Computed values

According to PBE+D3(BJ), W2S3Se in P3m1 has a volume of 18.0 Å³ per atom.

At the DFT-PBEsol level, NiHgF3 in Pm-3m (spins alternating (110) planes) shows a volume of 12.7 Å³ per atom.

At the SevenNet-l3i5 (machine-learned potential) level, CSi₁₁ in P3m1 shows a volume of 18.8 Å³ per atom.

At the DFT (LDA) level, wurtzite boron monophosphide shows a volume of 11.3 Å³ per atom. Measurements on BP (F-43m) find a volume of 11.68 Å³/atom (diffraction).